First-principles data

revPBE run on zinc-blende CdTe (space group F-43m), (110) surface, 7.0 Å film finished: IP = 5.2 eV [experiment: ionisation energy = 5.8 eV ((110) face)]
r2SCAN run on diamond cubic elemental silicon, (001) surface, H-capped slab of thickness 10.9 Å finished: IP = 5.2 eV
PBE run on boron monoarsenide (BAs), thin (110)-oriented layer, ~14 Å thick finished: IP = 5.1 eV
LAK run on SnPbTe2 (space group P4/mmm, No. 123), (110) surface, film 6.4 angstroms in thickness finished: IP = 4.1 eV
PBEsol+D3(BJ) run on Bi2Sb2SeTe5, nanosheet finished: IP = 5.2 eV
HSE06@PBE run on WSSe (space group R3m, No. 160), nanosheet, 3-layer (remark: doubtful) finished: IP = 3.7 eV
HSE06@PBE run on Sr2CN2Cl2 (space group C2/m, No. 12), (010) surface, film 8.5 angstroms in thickness finished: IP = 5.6 eV
HSE06@PBE run on LuF3 (space group P-3m1), (11-20) surface, 7.7 Å film finished: IP = 10.8 eV